First-principles data

Fe$_8$O$_9$ (#2) was studied in r2SCAN+U, where its calculated direct band gap equals 1.34 eV. GaSbTe (#62) was studied in rev-vdW-DF2, where its net spin moment equals 0.00 μB per atom. When TaB (Cmcm) is measured, the work function is 2.9 eV. a CrB-type tantalum monoboride(130) slab was studied in DFT-r2SCAN, where its work function equals 4.67 eV. an Ag$_4$AsPS$_6$(11$\bar{1}$) slab (#8) was studied in DFT-r2SCAN, where its γ$_{surf}$ equals 0.22 J m⁻². Mg$_3$PbO (#221) was studied in r2SCAN+rVV10, where its cell volume per atom equals 16.5 Å³/atom. Within r2SCAN+rVV10, RuAsSe (#7) is found to have a rigidity modulus of 102 GPa and a Young modulus of 249 GPa. spinel MnCr2S4 (Fd-3m) was studied in DFT-HSE06 (remark: without scattering by spins), where its κ$_{lat}$ (a axis, 300 K, HSE06 BTE) equals 19.09 W/mK, its lattice contribution to the thermal conductivity along b at room temperature (Boltzmann transport, HSE06 hybrid functional) equals 19.09 W/mK, its component of the lattice thermal conductivity tensor along c at room temperature (DFT-HSE06, BTE) equals 19.09 W/mK, its directionally averaged lattice thermal conductivity κ$_L$ of the isotopically pure crystal at room temperature from the HSE06 phonon BTE equals 19.34 W/mK and its lattice thermal conductivity (LTC) along the highest-LTC direction, HSE06-BTE, 300 K equals 19.09 W/mK. ZnAl$_5$ (#194) (wavelength: 633, thickness: 10) was studied in PBEsol, for the best-conducting or the mean polarisation, where its energy of the lowest-lying plasmon mode for the most conducting or the mean polarization equals 15.19 eV. MnFe2O5 (Pnnm) was studied in r2SCAN+U, where its largest local moment equals 3.77 Bohr magnetons, its saturation magnetization equals 0.35 T and its lowest energy among non-FM spin configurations, referenced to FM equals -178 meV per magnetic atom. Within DFT-HSE06, yttrium oxide iodide (#62) is found to have a calculated energy band gap of 4.34 eV. Within DFT-r2SCAN, Ca$_3$Al$_2$Ge$_2$ (#71) is found to have a rigidity modulus of 38 GPa and a Young modulus of 91 GPa. Within the Bethe-Salpeter equation (on r2SCAN's bands), SiO(SO$_3$) (#14) (gap: G0W0) is found to have a BSE binding energy of the lowest singlet exciton of 3.131 eV, an energy of the first bright exciton relative to the lowest singlet exciton of 0.000 meV, an energy of the first non-dark singlet exciton relative to the lowest singlet of 0.000 meV, a total oscillator strength of the lowest bright exciton of 1.16 per nm³, a f$_{osc}$ (first bright exciton, optimal polarization) of 3.5 per nm³ and an energy of the lowest singlet exciton relative to the lowest triplet of 1199.5 meV. Within DFT-r2SCAN, a Hf$_6$O(0001) slab (#148) is found to have a γ$_{surf}$ of 1.83 J m⁻². an Y$_2$TaReB$_8$(140) slab (#26) was studied in DFT-r2SCAN, where its work function equals 4.01 eV. CuMn$_2$P$_2$N$_5$ (#36) was studied in r2SCAN+rVV10, where its net spin moment equals 0.00 μB per atom. Within r2SCAN+rVV10, Rb$_5$PdO$_2$Te (#123) is found to have a cell volume per atom of 32.9 Å³/atom. Within DFT-r2SCAN, Ta$_2$CAs (#194) is found to have a rigidity modulus of 137 GPa and a Young modulus of 343 GPa. Sr$_5$Pd$_4$S (#115) was studied in DFT-r2SCAN, where its rigidity modulus equals 22 GPa and its Young modulus equals 57 GPa. LaYTi$_2$O$_5$S$_2$ (#107) (gap: HSE06, wavelength: 589, thickness: 500) was studied in r2SCAN with independent particles and HSE06's gap, at long wavelengths, where its independent-particle refractive index in the long-wavelength limit equals 2.39 and its Δn(ω→0) in the IPA equals 0.024. aluminium antimonate (#65) (temperature: 300) was studied in DFT-r2SCAN, where its r2SCAN-BTE phonon thermal conductivity at room temperature, maximised over all directions equals 58.37 W/mK, its κ$_L$ (avg., isotopically pure, 300 K, r2SCAN-BTE) equals 44.37 W/mK, its four-phonon contribution to the total scattering rate of heat-carrying phonons at room temperature (BTE, r2SCAN) equals 2.5 %, its MFP below which phonons contribute 50% of κ$_{lat}$ at room temperature (r²SCAN, BTE) equals 72.6 nm, its phononic thermal conductivity κ$_{ph}$ parallel to the crystallographic a axis at room temperature from the BTE at the r2SCAN level equals 27.66 W/mK and its BTE-calculated b-direction phonon thermal conductivity κ$_{ph}$ at room temperature in r2SCAN equals 45.65 W/mK. Within r2SCAN+rVV10, the (001) facet of ordered Cs2.5Rb0.5InBiAs (C2) is found to have a VBM depth below vacuum of 2.20 eV. Within DFT-r2SCAN, an Y$_4$ZrIr$_2$(110) slab (#15) is found to have a γ$_{surf}$ of 1.18 J m⁻². Within ensemble Monte Carlo (on r2SCAN's valleys corrected by HSE06), LiYMg$_2$Cd$_4$Te$_8$ (#164) (bands: hse06, direction: fastest, kelvin: 300, field: 100, length: 50) (remark: still rising where the simulation ends) is found to have a maximum electron drift velocity of 0.51 10⁷ cm/s. Within DFT-r2SCAN, a SrTi$_2$SnO$_6$(114) slab (#107) is found to have a γ$_{surf}$ of 0.86 J m⁻². Hg2Sn17 (Fd-3m) was studied in r2SCAN+rVV10, where its net spin moment equals 0.00 μB per atom. Within DFT (LDA), D1a WNi$_4$ (compare: elements) is found to have a calculated E$_g$ (LDA) of 0.00 eV. Within DFT-r2SCAN, Mo8Si15 (I4/mmm) is found to have a net spin moment of 0.00 μB per atom. Within r2SCAN+rVV10, In5AlI8 (F-43m) is found to have a net spin moment of 0.00 μB per atom. Within r2SCAN+U, FeGaBP$_3$O$_{12}$ (#173) is found to have a largest local moment of 4.00 Bohr magnetons, a saturation magnetization of 0.00 T and a lowest energy among non-FM spin configurations, referenced to FM of -8 meV per magnetic atom. Experimentally, SrZnO2 (Pnma) has a band gap of 3.95 eV (nanostructure, optical absorption edge). Within DFT-r2SCAN, SrZnO2 (Cmcm) is found to have a calculated energy band gap of 2.71 eV. VFeSi$_4$ (#180) was studied in DFT-r2SCAN, where its cell volume per atom equals 12.0 Å³/atom. Within DFT-r2SCAN, Sc$_2$Ti$_3$O$_9$ (#36) is found to have a bulk modulus B of 180 GPa.